DFT results

Formula  Method  Volume [Å³/atom]  experiment
NaCl-type SnS  LDA  23.5  volume 24.39 Å³/atom (diffraction)